When C16H2Br2F10N4 (space group P-1, triclinic) (at 2 GPa) is calculated with evGW0@r²SCAN, the calculated lowest direct bandgap is 4.465 eV.

Experimentally, BaSiN2 (Cmce) has a volume of 15.09 Å³/atom (150 K, diffraction). We ran MACE-MPA-0 (machine-learned potential) on BaSiN2 (space group I-42d, tetragonal) and found that its V/N is 14.6 Å3/atom.

When PbCdSe2 (space group P63mc) (-1.5% uniaxial strain along [11-20]) is calculated with HSE, the calculated band gap Eg is 1.54 eV.

We ran r²SCAN on HfCoPdIn (space group F-43m, cubic) and found that its calculated band gap Eg is 0.00 eV.

We ran PET-OMat-S (machine-learned potential) on Mo5Cu2 (space group C2/m, monoclinic) and found that its V/N is 14.9 Å3/atom.

We ran HSE on Hf2TaZrS8 (space group P3m1, trigonal) (remark: doubtful: it includes the strain energy of another functional's geometry) and found that its formation energy from the elements is -1.56 eV per atom.

We ran GGA-PBEsol on YTi4Mn5 (space group P4/mmm, tetragonal) and found that its near-Fermi-level density of states (DOS, window half-width ≈ 0.2 eV) is 1.067 states/eV per atom, its DOS spin polarization near EF is -55.06 % and its maximum local spin moment is 1.582 μ_B.

When BaPbGe2O6 (space group Fm-3m, cubic) (on the lattice of SrPbGe2O6) is calculated with HSE, the calculated band gap Eg is 1.23 eV.

We ran PET-OMAD-S (machine-learned potential) on PtPdLiGa (space group P4mm, tetragonal) (remark: without LO-TO splitting) and found that its highest optical phonon frequency at Γ is 439 cm-1.

We ran r²SCAN on ordered Si0.25Ge0.75 (space group P3m1, trigonal) and found that its calculated lowest direct bandgap is 0.397 eV.

When yttrium zirconate (Y2Zr2O7) (space group C2/m, monoclinic) is calculated with optPBE-vdW (remark: doubtful), the hole conductivity effective mass (directional harmonic mean) is 1.805 m_0.

When SrRh2S6 (space group P-31m, trigonal) is calculated with WC, the V/N is 19.7 Å3/atom.

We ran HSE on Ag4SbBi (space group F-43m) and found that its V/N is 21.4 Å3/atom.

When Ba2Zn2As2O (space group I4/mmm, tetragonal) is calculated with r²SCAN, the formation energy from the elements is -1.11 eV per atom.

We ran AM05 on Pb2Zn2S3Te (space group Amm2, orthorhombic) and found that its formation energy from the elements is -0.41 eV per atom.

When AgSe2O5 (space group C2/c, monoclinic) is calculated with rev-vdW-DF2, the formation energy from the elements is -0.70 eV per atom.

We ran PBEsol+D3(BJ) on NaCdI3 (space group R-3, rhombohedral) (+2% biaxial strain in the (0001) plane, other dimensions held) and found that its hole conductivity effective mass (directional harmonic mean) is 1.245 m_0.

When C7H5P (space group Pc, monoclinic) is calculated with r²SCAN+D3(BJ), the V/N is 11.9 Å3/atom.

We ran HSE on CrCo2PdN (space group P4/mmm) (remark: doubtful: it includes the strain energy of another functional's geometry) and found that its formation energy from the elements is -0.17 eV per atom.

When C6H6S6 (space group P2_1/c, monoclinic) (at 4.5 GPa) is calculated with vdW-DF-cx, the electron effective mass m* is 1.36 m_0.

We ran MACE-MPA-0 (machine-learned potential) on Sc6CN2 (space group C2/m, monoclinic) and found that its formation energy from the elements is -1.05 eV per atom.

We ran MACE-MPA-0 (machine-learned potential) on Mn5Ge (space group P-62m, hexagonal) and found that its Hill shear modulus is 53.16 GPa, its E_Hill is 141.5 GPa, its elastic stiffness c11 is 242.2 GPa, its elastic stiffness c12 is 139.8 GPa, its elastic stiffness c13 is 59.31 GPa and its elastic stiffness c33 is 261.1 GPa.

When Pb2S3 (space group P2_1/c, monoclinic) (at 0.5 GPa) is calculated with r²SCAN, the longest S–X distance (X = first-shell neighbor) is 3.326 Å and the volumetric change is -1.154 %.

We ran r²SCAN on WNi4Ag3 (space group I4/mmm, tetragonal) and found that its bulk modulus B0 is 170 GPa.

We ran WC on BaCrS2 (space group P4/nmm, tetragonal) (+3% biaxial strain in the (001) plane, other dimensions held) and found that its magnetic moment per atom is 1.00 μB/atom.

We ran RS-DDH on CsHI2 (space group I4/mcm, tetragonal) (-1% uniaxial strain along [100]) and found that its calculated band gap Eg is 5.92 eV.

We ran MS2 on Y2Hf2Rh3 (space group R-3m, rhombohedral) and found that its calculated band gap Eg is 0.00 eV.

We ran r²SCAN on ZrMo6P4 (space group P-6m2, hexagonal) and found that its V/N is 14.8 Å3/atom.

When BaTa2S6 (space group C2/m, monoclinic) is calculated with HSE, the cell parameter a is 11.85 Å, the unit cell dimension b is 4.715 Å, the unit-cell parameter c is 9.402 Å, the density is 4.734 g/cc, the mean NN distance is 2.405 Å and the β angle of the conventional unit cell is 112.5 °.

We ran MACE-MPA-0 (machine-learned potential) on In2Ga2BAs5 (space group Cm, monoclinic) (-2% uniaxial strain along [100]) and found that its strain energy per atom is 2.747 meV atom⁻¹ and its tension-positive uniaxial stress is -1.845 GPa.

When titanium(IV) telluride (TiTe2) (space group Pa-3, cubic) is calculated with r²SCAN (remark: doubtful: it includes the strain energy of another functional's geometry), the ΔE vs. 1T structure is 227.2 meV atom⁻¹.

We ran GGA-PBEsol on PbCd3SeTe3 (space group R3m, rhombohedral) and found that its formation energy from the elements is -0.34 eV per atom.